Computed values

When 2H-tin disulfide is calculated with HSE06 hybrid DFT, the calculated E_gap is 2.08 eV. Measurements on it find a band gap of 2.3 eV (hexagonal).

When rutile titanium dioxide is calculated with DFT (PBEsol) (remark: doubtful), the static dielectric constant is 447.7. Experiment gives TiO2 (P42/mnm) a static permittivity of 100 (rutile, ceramic).

We ran DFT (PBE) on a sheet of Nb2Se2STe (on the lattice of Mo2Se2STe) (remark: doubtful) and found that its work function is 4.76 eV.

We ran DFT (PBE) on TiTaRu2 (space group P4/mmm, No. 123) (+1.5% shear strain between [100] and [001]) and found that its mean density of states in a window of roughly ±0.2 eV centred on E_F is 0.775 states/eV per atom, its Fermi velocity averaged over the Fermi surface is 3.280 10⁵ m/s, its strain energy is 0.939 meV atom⁻¹ and its shear stress σ_s is 1.324 GPa.

When GeSi11 (space group R3, No. 146) is calculated with GFN1-xTB (tight binding), the elastic stiffness constant C13 is 41.62 GPa, the elastic stiffness constant C33 is 167.9 GPa and the elastic stiffness constant C44 is 33.91 GPa.

When Mg6ZnO7 (space group R-3m, No. 166) (+0.5% biaxial strain in the (11-20) plane) is calculated with DFT (PBE), the directionally averaged hole effective mass (harmonic mean) is 1.671 m_e, the strain energy is 0.456 meV atom⁻¹ and the avg. in-plane stress (+ = tension) is 1.745 GPa.

When NiCuAl2 (space group P4/mmm, No. 123) (+3.6% biaxial strain in the (001) plane, other dimensions held) is calculated with DFT (PBEsol) (remark: doubtful), the avg. in-plane stress (+ = tension) is 9.721 GPa.

We ran Tersoff (force field) on SiGe (space group R3m, No. 160) (+1.6% biaxial strain in the (0001) plane) (remark: without LO-TO splitting) and found that its highest optical phonon frequency at Γ is 472 1/cm. When Si0.5Ge0.5 (diamond-type random alloy, Fd-3m) is measured, the highest zone-centre phonon is 490 cm⁻¹ (film, 300 K, Raman scattering).